Compound	Space group	System	measured	Theory	Result
HgWO4	C2/c	-	formation enthalpy = -937 kJ/mol (298 K)	HSE06	E_form -1.51 eV/atom
CdGa4O7	C2/c	-	-	PBEsol	electron effective mass 0.25 m0
CdCr2VO6	R3	+2% uniaxial strain parallel to [11-20]	-	PBEsol	electronic density of states near the Fermi level (within about 0.2 eV) 0.490 states/eV per atom; spin polarisation near the Fermi level 99.99 %; maximum site-projected spin moment 2.498 Bohr magnetons; energy difference ΔE with respect to the unstrained lattice 2.543 meV per atom; σ_uniaxial (tensile > 0) 4.074 GPa
La2CoPtC	P4/mmm	-	-	MACE-MPA-0 (machine-learned potential)	average volume per atom 20.1 Å³ per atom
NaO2Cl	Cmcm	-	-	LDA	electron effective mass 0.60 m0
CaAuAs	P-6m2	-1.2% uniaxial strain parallel to [1-100]	-	PBEsol	theoretical E_g 0.00 eV
NiCr2S4	C2/m	-	ordered moment = 1.57 μB (for Cr, 1.8 K, powder neutron diffraction)	LDA	electronic density of states near the Fermi level (within about 0.2 eV) 0.625 states/eV per atom; spin polarisation near the Fermi level 40.89 %; maximum site-projected spin moment 2.122 Bohr magnetons
A15 W	-	-	volume = 16.42 Å³/atom (diffraction)	r²SCAN	average volume per atom 16.2 Å³ per atom